DFT results

HSE12s predicts that the AlCd2AgO4(1 0 0) surface (I-42m) (12.6 Å film) has a computed smallest direct gap of 1.664 eV. HSE06 gives HgCd4SeTe4 (Imm2) a computed smallest direct gap of 1.002 eV. r2SCAN gives the MoMgN2(11-20) surface (P63/mmc) (7.2 Å film) a computed smallest direct gap of 0.232 eV. r2SCAN gives FrAlPo2 (C2/c) a computed smallest direct gap of 1.969 eV. HISS gives the AlGaSc2N4(0 1 0) surface (C2/m) (7.7 Å film) a computed smallest direct gap of 2.608 eV. HSE12s gives the Zn4O3S(1 0 0) surface (I-42m) (11.9 Å film) a computed smallest direct gap of 1.158 eV. LDA+SOC predicts that a sheet of 1T-PtSe2 (P-3m1) (1 layer) has a computed smallest direct gap of 1.308 eV. PBEsol gives the Ga2In2AsSb3(11-20) surface (P3m1) (8.8 Å film) a computed smallest direct gap of 0.992 eV. HSE06 gives the rhodium sesquioxide(1 0 0) surface (Pbcn) (7.2 Å film) a computed smallest direct gap of 2.043 eV. In experiments on bulk Rh2O3 (III, Pbca), the band gap is 1.2 eV. HSE06@PBE predicts that the α-gallia(0001) surface (R-3c) (4.5 Å film) has a computed smallest direct gap of 4.040 eV. Experiment gives bulk Ga2O3 (α (corundum), R-3c) a smallest direct gap of 5.3 eV. HISS+SOC predicts that the (010) surface of Pb4S3Se (P21/m) (6.3 Å film) has a computed smallest direct gap of 1.521 eV. HISS predicts that CdMg2O3 (Cc) has a computed smallest direct gap of 4.109 eV. HSE12s+SOC gives Al4InN2P3 (R3m) a computed smallest direct gap of 0.584 eV. LDA predicts that a two-dimensional crystal of Zr2S3Se (C2/m) (1 layer) has a computed smallest direct gap of 0.718 eV. HSE06 gives InGa3PAs3 (P1) a computed smallest direct gap of 0.989 eV. PBEsol gives the AlGa2P2Sb(0 1 0) surface (Cm) (8.0 Å film) a computed smallest direct gap of 1.075 eV. LDA gives a two-dimensional crystal of lithium hexachlorohafnate (R-3) (3 layers) a computed smallest direct gap of 4.028 eV. HISS gives the La2AsSb(11-20) surface (P63/mmc) (6.6 Å film) a computed smallest direct gap of 0.533 eV. HISS gives the (010) surface of SrSbS2I (P21/m) (7.9 Å film) a computed smallest direct gap of 2.922 eV. r2SCAN+rVV10 predicts that scandium orthovanadate (P2/c) has a computed smallest direct gap of 2.376 eV. As measured, ScVO4 (I41/amd) has an optical gap of 3.49 eV (77 K, lowest band of the luminescence excitation spectrum). LDA predicts that the Bi2HgRb2Cs2(11-20) surface (R-3m) (9.5 Å film) (remark: doubtful: the gap is so narrow that the bands may be crossed or inverted) has a computed smallest direct gap of 0.126 eV. r2SCAN+D3(BJ) gives the GaIn4As2Sb3(1 0 0) surface (I-4m2) (8.9 Å film) a computed smallest direct gap of 0.671 eV. optB86b-vdW gives the cristobalite-type germanium oxide(1 0 1) surface (P41212) (8.2 Å film) a computed smallest direct gap of 3.521 eV. As measured, bulk GeO2 (rutile, P42/mnm) has a band gap of 4.68 eV. PBEsol predicts that the calcium hafnium oxide(11-20) surface (R-3) (11.0 Å film) has a computed smallest direct gap of 3.944 eV.